Simulation summary

Calculations on AuGaSn intermetallic (space group I4mm, tetragonal) with PBEsol yield a formation energy per atom of -0.06 eV atom⁻¹.

With PET-OMat-S (machine-learned potential), we obtain for eta2-AlCu (space group C2/m, monoclinic) (+1.6% biaxial strain in the (100) plane) a V/N of 14.3 Å3/atom. In experiments on unstrained AlCu (C2/m), the volume is 14.03 Å³/atom (diffraction).

With PBE, we obtain for PbGe$_{2}$SiO$_{8}$ (space group Cmm2, orthorhombic) (remark: doubtful: it includes the strain energy of another functional's geometry) a formation energy per atom of -1.54 eV atom⁻¹.

Calculations on the zirconium tantalum carbide ZrTa$_{2}$C$_{3}$ (space group C2/c, monoclinic) with LDA yield a calculated energy gap of 0.00 eV.

Calculations on zinc-blende CdO (-1% biaxial strain in the (110) plane) with LDA yield a calculated energy gap of 0.00 eV. When unstrained CdO (Fm-3m) is measured, the optical gap is 2.5 eV.

Calculations on Al3P2As (space group P3m1) (-3.6% uniaxial strain along [0001], other dimensions held) with GW (G₀W₀@LDA) yield a calculated energy gap of 1.92 eV.

With PET-OMat-S (machine-learned potential), we obtain for Cd2TeSe (space group P-4m2) a V/N of 33.0 Å3/atom.

Calculations on Fe$_{7}$Co intermetallic (space group Im$\bar{3}$m, cubic) (+2.4% biaxial strain in the (001) plane) with PBEsol yield an electronic density of states near the Fermi level (within about 0.2 eV) of 0.826 states/eV per atom, a spin polarisation of the electronic states near the Fermi level of 27.44 %, a highest spin magnetic moment among all atomic sites of 2.394 μB and an average in-plane normal stress (+ tensile, − compressive) of 7.294 GPa.